Simulation summary

According to BLYP, intermetallic RhAg4 (I4/m, tetragonal) ([001] axis strained uniaxially by +1.2%) has a volume of 18.3 Å³/atom. At the r2SCAN meta-GGA level, Cd4SeTe3 (Pm, monoclinic) (-1% isotropic strain within the (001) plane) shows a volume of 33.3 Å³/atom. According to SevenNet-l3i5 (machine-learned potential), intermetallic La2GaSn (Amm2, orthorhombic) has a volume of 30.5 Å³/atom. According to HSE06 hybrid DFT, the calcium magnesium silver selenide CaMgAg4Se8 (I-4, tetragonal) has a volume of 23.7 Å³/atom. At the HSE06 hybrid DFT level, the cesium indium arsenide Cs2InAs (Amm2, orthorhombic) shows a volume of 44.7 Å³/atom. At the r2SCAN meta-GGA level, the lutetium silver oxide LuAgO (P4/nmm, tetragonal) shows a volume of 17.4 Å³/atom. According to HSE12s, intermetallic VGaRu2 (P4/mmm, tetragonal) has a volume of 13.1 Å³/atom. At the DFT (PBEsol) level, NaGeCl3 (R3c, rhombohedral) (+1.5% isotropic strain within the (0001) plane) shows a volume of 27.6 Å³/atom. According to r²SCAN-L, intermetallic NiAgIn4 (P4/mmm, tetragonal) (6 GPa) has a volume of 20.6 Å³/atom. At the SCAN+rVV10 level, the lithium ruthenium bromide LiRuBr4 (I-4, tetragonal) shows a volume of 29.9 Å³/atom. At the DFT-LDA level, the magnesium cadmium lead phosphide MgCdPb2P4 (I-4, tetragonal) shows a volume of 25.5 Å³/atom. According to r²SCAN+SOC, the tantalum tungsten molybdenum nitride TaWMo2N4 (P-3m1, trigonal) has a volume of 10.2 Å³/atom. According to DFT (PBEsol), Ti3InN (Cmmm) has a volume of 14.9 Å³/atom. According to DFT (PBEsol), Ga4NP2As (R3m, rhombohedral) (6 GPa) has a volume of 17.4 Å³/atom. At the SevenNet-l3i5 (machine-learned potential) level, Ga2In3P2Sb3 (R3m, rhombohedral) ([0001] axis strained uniaxially by +1%) shows a volume of 29.9 Å³/atom. According to r2SCAN meta-GGA, SrLi2GeS4 (I-42m, tetragonal) has a volume of 21.0 Å³/atom. As measured, it has a volume of 20.73 Å³/atom (293 K, diffraction). According to r²SCAN+rVV10, Ag5Pt (Cmmm) has a volume of 16.5 Å³/atom. At the PET-OMat-S (machine-learned potential) level, Tl2Cu6Se3S (Cm) shows a volume of 19.6 Å³/atom. According to HSE12s, the lead selenide PbSe2 (I4/mcm, tetragonal) has a volume of 27.0 Å³/atom. According to DFT (PBEsol), intermetallic LaZn4In (Cmmm, orthorhombic) has a volume of 18.9 Å³/atom. At the DFT (PBEsol) level, intermetallic AlTiPt6 (P4/mmm, tetragonal) shows a volume of 14.7 Å³/atom. According to vdW-DF3-opt2, VRu2Zn (P4/mmm) (at 12 GPa) has a volume of 12.7 Å³/atom. According to DFT (PBEsol), Sn7Si (R3m) (+0.75% biaxial strain in the (11-20) plane) has a volume of 33.2 Å³/atom. According to r2SCAN meta-GGA, intermetallic Ti3Cu (Pm-3n, cubic) has a volume of 15.4 Å³/atom. In the lab, Ti3Cu (P4/mmm) shows a volume of 15.53 Å³/atom (diffraction).